Calculated properties

Crystal	Symmetry	Case	experimental value	Theory	Result
tetragonal BWO (Bi2WO6)	I-42m, tetragonal	-	-	HSE06	theoretical band gap 4.00 eV
orthorhombic Hg2CdSnF6	Pnnm, orthorhombic	-	-	r2SCAN	net moment 0.00 μB/atom
monoclinic Ta4Ni3CuSi4	Pm, monoclinic	-	-	r2SCAN	bulk modulus 230 GPa
orthorhombic AcTc2Ru2Ge2	Cmmm, orthorhombic	-	-	r2SCAN	net moment 0.00 μB/atom
rhombohedral Ca2TiGeO6	R-3, rhombohedral	window: 700 1400	-	PBEsol	strongest Raman line between 700 and 1400 cm⁻¹ 812 cm⁻¹; scattering efficiency of the strongest Raman line between 700 and 1400 cm⁻¹ 52.0 10⁻⁹ per cm and steradian; scattering efficiency of all the Raman lines between 700 and 1400 cm⁻¹, longitudinal ones aside 52.0 10⁻⁹ per cm and steradian; share of the strongest Raman line between 700 and 1400 cm⁻¹ in the spectrum's area 9 %; highest vibration at Γ, without the longitudinal shift 812 cm⁻¹
CdAlCl4	C2/m	-	-	r²SCAN, of the electrons alone	birefringence 0.140; refractive index 1.712
tetragonal Li3Cu2P2	P-4m2, tetragonal	wavelength: 633, thickness: 10	-	PBEsol	least plasma energy over polarisations 4.41 eV; ratio of the second-greatest to the greatest of the three principal plasma energies 1; width of the clear window above the lowest plasmon 0.90 eV; reflectance at 633 nm 6 %; plasmonic quality −ε1/ε2 at 633 nm 0.00; lightness L* 46
CoSCl8	P1	-	-	r2SCAN	energy of formation -0.45 eV/atom
tetragonal CaNi2B2	I4/mmm, tetragonal	-	-	r2SCAN	spin polarisation of the current, negative for the minority spin 27 %
monoclinic boron monosulfide (BS)	C2/m, monoclinic	-	BS (rhombohedral layered r-BS, R-3m): band gap 3.1 eV (powder, 300 K, UV-visible absorption spectroscopy)	HSE06	theoretical band gap 3.51 eV
Bi2MnTe4	R-3m	-	-	r²SCAN+rVV10	mean electron mass 0.40 m_e
cubic Mg4Rh6AlP6	Im-3m, cubic	-	-	a learned potential, quasi-harmonic to first order, on a structure that the potential relaxed and DFT didn't	thermal expansion along c at 300 K by a learned potential 9.6 10⁻⁶/K
tetragonal KNa4Cl5	I4/m, tetragonal	-	-	G0W0@r²SCAN, before the exciton	theoretical band gap by G0W0, before the exciton 8.60 eV
BaWN3	P1	-	-	at 0 K, PBEsol	largest clamped Pockels coefficient r 13.17 pm/V; largest clamped n³r 391.7 pm/V; largest clamped n³r over the permittivity along the field 19.76 pm/V
tetragonal LaCoBeSi2	I4mm, tetragonal	-	-	r2SCAN	theoretical band gap 0.00 eV
orthorhombic Ti3C2	Immm, orthorhombic	-	-	phonons alone in PBEsol, at 300 K	mean free path of electrons at 300 K 6.9 nm
monoclinic LiPaP2	P2_1/c, monoclinic	-	-	HSE06 with spin-orbit coupling	excess of the least direct gap over the band gap by HSE06 with spin-orbit coupling 0.33 eV; narrowing of HSE06's band gap by spin-orbit coupling 0.03 eV
monoclinic CrPSe3	C2/m, monoclinic	-	-	r2SCAN	energy of formation -0.41 eV/atom
cubic PdPbSb	P2_13, cubic	-	-	r2SCAN	volume 24.7 Å³/atom
KNa2Li(SO4)2	C2/c	-	-	r2SCAN	theoretical least direct gap 6.42 eV
trigonal Sn2Sb2Te5	P-3m1, trigonal	-	-	r²SCAN+rVV10 with independent particles and r²SCAN+rVV10's gap	electronic permittivity by independent particles 48.73; spread of the onset of absorption between polarisations 0.07 eV
BaCuSi2P3	P21/m	-	-	r²SCAN+rVV10	theoretical band gap 0.63 eV
orthorhombic KTlCu2O2	Imm2, orthorhombic	-	-	r2SCAN	hole mass in the heaviest direction 6.521 mₑ; holes' distance to the next band at their edge 0.24 eV; mean mass of the heavier carrier 1.45 mₑ
orthorhombic LiHg2Cd	Cmcm, orthorhombic	-	-	r2SCAN	density 10.63 g/cm³; energy above competing phases -11 meV/atom; states at Fermi level 0.27 per eV per atom